Calculated properties

NaSbSe2 (R-3m)
functional: PBEsol
calculated density: 4.952 g cm⁻³
average nearest-neighbor distance: 2.907 angstrom
cell parameter a: 4.090 angstrom
cell length c: 21.02 angstrom
⟨dNN⟩ (Sb site, 6-fold coordination): 2.872 angstrom
experimental value: NaSbSe2 (β, NaCl type, high-temperature modification, Fm-3m): density = 4.68 g/cm³ (directly measured, not X-ray density)

SiGe (P-3m1), +3.6% uniaxial strain along [0001]
functional: PBEsol
GH: 51.32 GPa
Young's modulus (Voigt–Reuss–Hill average): 124.0 GPa
C11: 152.7 GPa
C12: 43.34 GPa
C13: 22.21 GPa
C33: 158.4 GPa

tetragonal NbCuRhAl (P4mm)
functional: PBEsol
volume per atom: 14.0 Å³/atom

zinc-blende GaAs, uniaxially strained by -2.4% along [110]
functional: GFN1-xTB (tight binding)
remark: without LO-TO splitting
maximum zone-center phonon frequency (no LO-TO splitting): 222 cm⁻¹
experimental value: unstrained GaAs (F-43m): highest zone-centre phonon = 269 cm⁻¹ (far-infrared ellipsometry)

trigonal LaYO₃ (P3m1), under an applied pressure of 6 GPa
functional: PBEsol
remark: without LO-TO splitting
maximum zone-center phonon frequency (no LO-TO splitting): 510 cm⁻¹

HgF2 (Fm-3m), at 6 GPa
functional: PBE
theoretical bandgap: 0.94 eV

zinc-blende CdTe (F-43m), -1% biaxial strain in the (110) plane
functional: PET-OMAD-S (machine-learned potential)
volume per atom: 33.9 Å³/atom
experimental value: unstrained CdTe (F-43m): volume = 34.01 Å³/atom (diffraction)

rhombohedral ordered Na₀.₅Li₀.₅CoO₂ (R-3m), superlattice, 2/2 stacking
functional: PBEsol
remark: doubtful
theoretical bandgap: 1.00 eV

trigonal Ta₂NbCN₂ (P3m1)
functional: optB86b-vdW
formation energy: -1.03 eV atom⁻¹

argutite (GeO₂), relaxed from the Pnnm structure
functional: r2SCAN
remark: doubtful: it includes the strain energy of another functional's geometry
E − E_rutile: 0.01 meV atom⁻¹

orthorhombic SrLa₃Bi₂ (Immm)
functional: r2SCAN
formation energy: -0.82 eV atom⁻¹

tetragonal Li₂CN₂ (I4/mmm), +3.6% [100]/[001] shear strain
functional: PBEsol
remark: doubtful
directionally averaged lattice thermal conductivity κL at room temperature: 15.61 W m-1 K-1
κL along the c axis at room temperature: 13.31 W m-1 K-1
average lattice thermal conductivity of the isotopically pure crystal at room temperature: 15.89 W m-1 K-1

hcp Zn (P63/mmc)
functional: WC
remark: doubtful
Fermi-surface average of vF: 15.16 10⁵ m/s

rhombohedral Ni₃Pb₂S₂ (R-3m)
functional: PBEsol
volume per atom: 17.2 Å³/atom
experimental value: volume = 17.51 Å³/atom (diffraction)

2H-SnS₂, uniaxially strained by -1.5% along [1-100]
functional: PBEsol+D3
theoretical Eg (direct): 1.461 eV
experimental value: unstrained SnS2 (CdI2 type (C6), P-3m1): smallest direct gap = 2.88 eV (direct transition, optical absorption)

chalcopyrite LiGaTe₂
functional: PBEsol
C33: 41.47 GPa
C44: 18.40 GPa
isotropic Poisson ratio (VRH): 0.316
aggregate compressional wave velocity VP: 3.132 km/s
polycrystalline shear wave velocity: 1.626 km/s
Debye temperature derived from elastic moduli: 175.6 K

half-Heusler HfNiSn (F-43m)
functional: LDA
volume per atom: 17.8 Å³/atom
experimental value: volume = 18.76 Å³/atom (diffraction)

hexagonal YTe (P-6m2)
functional: PET-OMAD-S (machine-learned potential)
remark: without LO-TO splitting
maximum zone-center phonon frequency (no LO-TO splitting): 186 cm⁻¹

fcc Ca (Fm-3m), under biaxial strain of +2% in the (111) plane
functional: PBEsol
total energy per atom referenced to zero strain: 3.536 meV atom⁻¹
⟨σ∥⟩ (tension positive): 0.724 GPa

tetragonal Cs₂HgO₂ (I4/mmm)
functional: HSE06@PBE
theoretical bandgap: 3.62 eV

orthorhombic InCl (Cmcm)
functional: LDA
volume per atom: 26.2 Å³/atom
experimental value: InCl (P213): volume = 29.56 Å³/atom (diffraction)

rhombohedral TlYS₂ (R-3m)
functional: PET-OMAD-S (machine-learned potential)
remark: without LO-TO splitting
maximum zone-center phonon frequency (no LO-TO splitting): 265 cm⁻¹

half-Heusler ZrCoSb (F-43m)
functional: PET-OMat-S (machine-learned potential)
formation energy: -0.76 eV atom⁻¹

B2NAs (P-4m2), -1% biaxial strain in the (001) plane
functional: PBEsol
B0: 219 GPa